Calculated properties

crystal & space group & case & method & remark & cell volume per atom [Å³/atom] & measured \\
\hline
chalcopyrite CuGaS$_{2}$ & - & -3.6% (110) biaxial strain & r2SCAN & - & 17.8 & unstrained CuGaS2 (I-42d): volume 18.75 Å³/atom (diffraction) \\
PbTi$_{2}$GeO$_{6}$ & Fm$\bar{3}$m & pressurized to 8 GPa & LAK & - & 11.7 & - \\
cesium yttrium cadmium chloride CsYCdCl$_{6}$ & P312 & - & MACE-MPA-0 (machine-learned potential) & - & 37.4 & - \\
KAlTe2 & P42/m & -1.5% biaxial strain in the (001) plane & SOGGA & - & 44.6 & - \\
TmFeGe$_{2}$O$_{7}$ & C2/m & - & PBE+U & - & 12.7 & TmFeGe2O7 (P21/m): volume 12.20 Å³/atom (diffraction) \\
intermetallic NbCo$_{5}$ & Cmmm & nonmagnetic calculation & PBEsol & - & 11.0 & - \\
intermetallic Cu$_{2}$Al$_{3}$ & P$\bar{3}$m1 & - & vdW-DF-cx & - & 14.9 & - \\
sodium oxide Na$_{2}$O & P4$_{2}$/mnm & - & LDA & - & 15.6 & Na2O (Fm-3m): volume 14.25 Å³/atom (diffraction) \\
Ba$_{4}$Au$_{8}$SnBiAs$_{6}$ & I$\bar{4}$2m & - & PET-OMat-S (machine-learned potential) & - & 25.0 & - \\
lithium oxide Li$_{2}$O & Pnma & - & rigid-ion Morse (force field) & - & 7.8 & Li2O (Fm-3m): volume 8.22 Å³/atom (diffraction) \\
Na$_{2}$ScBiSe$_{2}$S$_{2}$ & P2/m & +1% (001) biaxial strain & r2SCAN & - & 23.8 & - \\
SnPbGe$_{3}$Si & Cm & ordered Cm structure with 71% unlike-atom pairs & SevenNet-0 (machine-learned potential) & - & 28.3 & - \\
lanthanum indium oxide La$_{4}$In$_{2}$O & I4/mmm & - & r2SCAN & - & 30.3 & - \\
ordered AgBSTe$_{0.5}$Se$_{0.5}$ & C2 & - & rev-vdW-DF2 & - & 18.6 & - \\
ordered Sn$_{0.5}$Ge$_{0.5}$ & Amm2 & - & r2SCAN & - & 23.2 & - \\
titanium vanadium chromium nitride TiV$_{2}$CrN$_{4}$ & Imma & ordered Imma structure with 62% unlike-atom pairs & PBEsol & doubtful & 8.7 & - \\